- WAg [Pm-3m, No. 221], at p = 9 GPa: r²SCAN volume 15.7 Å³ per atom
- Li2Ba2BiSb [Imma, No. 74], +2% (001) biaxial strain: r²SCAN volume 32.7 Å³ per atom
- ordered HgSe0.8Te0.2 [R3m, No. 160], -3% (0001) biaxial strain: AM05 volume 30.3 Å³ per atom
- AgCu5 [P-3m1, No. 164]: GGA-PBEsol volume 12.5 Å³ per atom
- MoPtTi [Cmmm, No. 65]: GGA-PBEsol volume 15.2 Å³ per atom
- Al2Mo2AgCu3 [P4mm, No. 99]: r²SCAN volume 14.0 Å³ per atom
- NiPd3 [P4/nmm, No. 129]: GGA-PBEsol volume 13.6 Å³ per atom
- RbKHgSb [P-3m1, No. 164]: GGA-PBEsol volume 37.0 Å³ per atom
- NaIn2Br3 [C2/m], C2 order with 50% unlike pairs: r²SCAN volume 32.8 Å³ per atom
- Cd3ZnS2Se2 [P3m1]: MACE-MPA-0 (machine-learned potential) volume 26.6 Å³ per atom
- TiSi4C5 [R3m], -1% uniaxial strain along [1-100]: r²SCAN volume 10.8 Å³ per atom
- Nb4V2Mo3 [P-3m1, No. 164]: GGA-PBEsol volume 15.7 Å³ per atom
- TiMo7 [P4/mmm, No. 123]: r²SCAN volume 15.7 Å³ per atom
- Zn2Pb3SnS6 [P3m1, No. 156]: PET-OMAD-S (machine-learned potential) volume 21.6 Å³ per atom
- AgScInAl [Pmmm]: SCAN+rVV10 volume 18.9 Å³ per atom
- MgBi2O6 [Cmmm, No. 65]: SOGGA volume 12.9 Å³ per atom
- WCu2Zn [P4/mmm, No. 123]: HSE12 volume 13.3 Å³ per atom
- HgGaCl4 [P-1, No. 2], at p = 1 GPa: HSE06+D3 volume 26.6 Å³ per atom
- ZrTaSe2Te2 [P-3m1, No. 164], at p = 0.5 GPa: r2SCAN+D3(BJ) volume 25.7 Å³ per atom
- hexagonal close-packed vanadium: LDA volume 12.9 Å³ per atom [measured: V (Im-3m): volume = 13.73 Å³/atom (diffraction)]
- PtSn2V2S10 [P-3m1, No. 164]: rev-vdW-DF2 volume 20.0 Å³ per atom
- carbon diselenide [Cmce, No. 64], at p = 3 GPa: r2SCAN+D3(BJ) volume 23.3 Å³ per atom
- Sc4ZnC2Pb [P-6m2, No. 187]: PET-OMAD-S (machine-learned potential) volume 17.5 Å³ per atom
- tetraphosphorus triselenide [R-3m, No. 166]: r2SCAN+rVV10 volume 20.6 Å³ per atom